Simulation summary

r2SCAN gives K5V2O12 in P1 a volume of 16.5 Å3/atom.
r2SCAN+rVV10 predicts that Hg10MgEuSe4S8 in P1 has a volume of 26.0 Å3/atom.
HSE06 predicts that Sn2La2O7 in Fd-3m has a volume of 13.9 Å3/atom.
r2SCAN predicts that Tl3Pd5 in Pbcm has a volume of 18.6 Å3/atom.
r2SCAN predicts that CrB-type ScSi has a volume of 18.1 Å3/atom.
r2SCAN predicts that CeSc2In9(BO3)12 in P-3 has a volume of 10.6 Å3/atom.
r2SCAN0 gives Nb4O5 in I4/m a volume of 10.8 Å3/atom. Measurements on Nb4O5 (P42/nmc) find a volume of 11.83 Å³/atom (diffraction).
HSE06 gives In15PbO24 in P1 (spin-restricted) a volume of 13.2 Å3/atom.
r2SCAN gives KCa6O8 in P2_1/m a volume of 15.2 Å3/atom.
HSE06 gives LaOSe in Cmce a volume of 20.8 Å3/atom.
r2SCAN+U predicts that V3Sc2O6 in Pnma has a volume of 11.1 Å3/atom.
r2SCAN gives AcCsS2 in P6_3/mmc a volume of 35.2 Å3/atom.
r2SCAN gives KZnSiO2(BO3) in I-4 (no spin) a volume of 15.4 Å3/atom.
r2SCAN gives PaKO3 in Pm-3m a volume of 16.5 Å3/atom.
r2SCAN gives Ti6AlSnO in Pmn21 a volume of 15.6 Å3/atom.
r2SCAN+rVV10 predicts that CaSb2Te4 in R-3m has a volume of 32.9 Å3/atom.